Calculated properties

When hexagonal zinc selenide is calculated with HSE06@PBE, the calculated largest gap near E_F is 2.553 eV and the calculated highest occupied to lowest unoccupied eigenvalue gap is 2.553 eV. Measurements on it find a band gap of 2.8 eV (wurtzite, 0 K, direct).
We ran GGA-PBEsol on an Au(Be) center in tetragonal BeTeO4 (I-4) (1 out of 5) and found that its calculated largest gap near E_F is 1.673 eV and its calculated highest occupied to lowest unoccupied eigenvalue gap is 0.000 eV.
When a sheet of BiSbS3 is calculated with LAK, the calculated largest gap near E_F is 1.341 eV and the calculated highest occupied to lowest unoccupied eigenvalue gap is 1.341 eV.
When a N(O) center in 1T-MnLi2O2 (dopant: N, 25%) is calculated with HSE03 (remark: doubtful), the calculated largest gap near E_F is 0.692 eV.
We ran HSEsol on La3YO6 (P3m1) and found that its calculated largest gap near E_F is 5.338 eV and its calculated highest occupied to lowest unoccupied eigenvalue gap is 5.338 eV.
We ran LAK on a neutral O(i) center in trigonal MgGeN2 (magnesium germanium nitride) (P3m1) (+2% biaxial strain in the (0001) plane of the ordered structure, 36-atom supercell) and found that its calculated largest gap near E_F is 0.923 eV and its calculated highest occupied to lowest unoccupied eigenvalue gap is 0.923 eV. Experimentally, MgGeN2 (Pna21) has a band gap of 4.28 eV (film, optical transmittance).
We ran HSE06@PBE on SnGeSiN4 (Cm) and found that its calculated largest gap near E_F is 2.135 eV and its calculated highest occupied to lowest unoccupied eigenvalue gap is 2.135 eV.
We ran SCAN on orthorhombic Al2GaP3 (C222) and found that its calculated largest gap near E_F is 1.923 eV and its calculated highest occupied to lowest unoccupied eigenvalue gap is 1.923 eV.
When cubic perovskite strontium titanate is calculated with GGA-PBE, the calculated largest gap near E_F is 1.828 eV and the calculated highest occupied to lowest unoccupied eigenvalue gap is 1.828 eV. As measured, it has a band gap of 3.2 eV (powder, photoelectrochemical photocurrent spectrum).
When a neutral V(N) center in wurtzite aluminum nitride (P63mc) (36-atom supercell at +1% (0001) epitaxial strain) is calculated with GGA-PBEsol, the calculated largest gap near E_F is 2.675 eV and the calculated highest occupied to lowest unoccupied eigenvalue gap is 0.000 eV. Experimentally, undoped AlN (hexagonal, P63mc) has a band gap of 6.0 eV.
When β-silicon nitride (P63/m) is calculated with r²SCAN, the calculated largest gap near E_F is 4.997 eV and the calculated highest occupied to lowest unoccupied eigenvalue gap is 4.997 eV. Measurements on Si3N4 (amorphous) find a band gap of 5.0 eV (stoichiometric).
When trigonal Ga2InN3 (P3m1) is calculated with r²SCAN, the calculated largest gap near E_F is 0.646 eV and the calculated highest occupied to lowest unoccupied eigenvalue gap is 0.646 eV.
We ran HSEsol on a neutral V(Zn) center in smithsonite (zinc carbonate) (simulation box of 40 atoms) and found that its calculated largest gap near E_F is 5.289 eV, its calculated highest occupied to lowest unoccupied eigenvalue gap is 0.000 eV, its total spin moment per cell is 1.994 μB and its highest spin moment of any atom is 0.134 μB.
We ran GGA-PBEsol on a Ba(K) center in tetragonal KNbO3 (potassium niobate) (P4mm) (1 out of 8) and found that its calculated largest gap near E_F is 1.665 eV and its calculated highest occupied to lowest unoccupied eigenvalue gap is 0.000 eV.
When a P(O) center (4-fold site) in orthorhombic HInO2 (Pmn21) (1 out of 16) is calculated with PW91, the calculated largest gap near E_F is 0.596 eV and the calculated highest occupied to lowest unoccupied eigenvalue gap is 0.596 eV. In the lab, HInO2 (Pmn21) shows an optical gap of 3.7 eV (at an unstated temperature, by diffuse reflectance, on a powder).
We ran GGA-PBE on a Cl(O) center in tetragonal MnO2 (manganese dioxide) (P42nm) (1 out of 24) and found that its calculated largest gap near E_F is 0.364 eV and its calculated highest occupied to lowest unoccupied eigenvalue gap is 0.000 eV. When undoped MnO2 (β, P42/mnm) is measured, the band gap is 0.26 eV.
We ran GGA-PBEsol on a neutral V(Cl) center in monoclinic H12CrN4Cl2I (C2/m) (simulation box of 40 atoms) and found that its calculated largest gap near E_F is 0.874 eV and its calculated highest occupied to lowest unoccupied eigenvalue gap is 0.874 eV.
When a Ga(Ge) center (site 1 of 2) in a sheet of GeAsSe (dopant: Ga, 25%) is calculated with HSE (remark: doubtful: a missing or small moment may come from starting with too little spin, or none), the calculated largest gap near E_F is 2.520 eV, the calculated highest occupied to lowest unoccupied eigenvalue gap is 0.000 eV, the total spin moment per cell is 0.000 μB and the highest spin moment of any atom is 0.000 μB.
When hexagonal PbS (lead sulfide) (P63mc) is calculated with rev-vdW-DF2, the calculated largest gap near E_F is 0.308 eV and the calculated highest occupied to lowest unoccupied eigenvalue gap is 0.308 eV. Experiment gives PbS (phase not stated) a band gap of 0.41 eV (direct, bulk).
When a neutral Cu interstitial in GeSi2O6 (C2) (36-atom cell) is calculated with r2SCAN+rVV10, the calculated largest gap near E_F is 1.615 eV and the calculated highest occupied to lowest unoccupied eigenvalue gap is 0.873 eV.
We ran HSEsol on TiO2-II (Pbcn) and found that its calculated largest gap near E_F is 4.150 eV and its calculated highest occupied to lowest unoccupied eigenvalue gap is 4.150 eV. In experiments on TiO2 (Pbcn), the band gap is 3.18 eV (powder, nanostructure, valence-loss EELS and UV-VIS diffuse reflectance).
We ran HSE on rhombohedral ordered MgSn0.5Ge0.5O3 (R3) and found that its calculated largest gap near E_F is 4.939 eV and its calculated highest occupied to lowest unoccupied eigenvalue gap is 4.939 eV.
We ran HSE on a Sr(Ba) center in trigonal BaSb2O6 (barium antimonate) (P-31m) (1 out of 6) and found that its calculated largest gap near E_F is 4.459 eV and its calculated highest occupied to lowest unoccupied eigenvalue gap is 4.459 eV.
We ran PBE+D3(BJ) on a neutral V(S) center in trigonal ordered Cd0.5Zn0.5S0.5Se0.5 (P3m1) (simulation box of 36 atoms) and found that its calculated largest gap near E_F is 1.128 eV and its calculated highest occupied to lowest unoccupied eigenvalue gap is 1.128 eV. In the lab, Cd0.5Zn0.5S0.5Se0.5 (wurtzite, P63mc) shows a band gap of 2.45 eV (film, 300 K, optical transmission).
We ran r²SCAN on a neutral Pd vacancy in Cs2PdCl4 (P4/mmm) (28-atom cell) and found that its calculated largest gap near E_F is 2.350 eV and its calculated highest occupied to lowest unoccupied eigenvalue gap is 0.000 eV.
When a neutral Te interstitial in wurtzite ZnTe (P63mc) (36-atom cell) is calculated with GGA-PBEsol, the calculated largest gap near E_F is 0.876 eV and the calculated highest occupied to lowest unoccupied eigenvalue gap is 0.876 eV. In experiments on ZnTe (P63mc), the band gap is 2.3 eV (nanostructure, micro-photoluminescence of single nanowires at room temperature).
We ran HSE on rhombohedral YAlO3 (yttrium orthoaluminate) (R32) and found that its calculated largest gap near E_F is 5.870 eV and its calculated highest occupied to lowest unoccupied eigenvalue gap is 5.870 eV.
When rhombohedral LiAlS2 (lithium aluminum disulfide) (R3m) is calculated with HSE06@PBE, the calculated largest gap near E_F is 2.680 eV and the calculated highest occupied to lowest unoccupied eigenvalue gap is 2.680 eV.
When a neutral V(P) center in orthorhombic ZnLaPO (Pmmn) (+0.5% biaxial strain in the (100) plane of the ordered structure, 32-atom supercell) is calculated with GGA-PBE, the calculated largest gap near E_F is 0.663 eV and the calculated highest occupied to lowest unoccupied eigenvalue gap is 0.000 eV. Measurements on undoped ZnLaPO (P4/nmm) find a band gap of 1.5 eV (approximate).
When a P(Ge) center (site 1 of 5) in rhombohedral Ge5Si9 (R3m) (1 out of 15) is calculated with r²SCAN, the calculated largest gap near E_F is 0.634 eV and the calculated highest occupied to lowest unoccupied eigenvalue gap is 0.000 eV.
When a neutral Ar interstitial in LaNbO4 (I41/a) (24-atom cell) is calculated with HSE06@PBE, the calculated largest gap near E_F is 5.357 eV and the calculated highest occupied to lowest unoccupied eigenvalue gap is 5.357 eV. Experiment gives undoped LaNbO4 (monoclinic fergusonite, C2/c) a band gap of 4.35 eV (powder, UV-vis diffuse reflectance).
When a Ga(Mg) center in rhombohedral ordered Mg0.5Cd0.5Te (R3m) (biaxial ε_∥ = +0.75% in (0001) ({111} in cubic indices), 1/7 substitution) is calculated with HSE06+D3(BJ), the calculated largest gap near E_F is 1.471 eV, the calculated highest occupied to lowest unoccupied eigenvalue gap is 0.000 eV, the total spin moment per cell is 1 μB and the highest spin moment of any atom is 0.163 μB.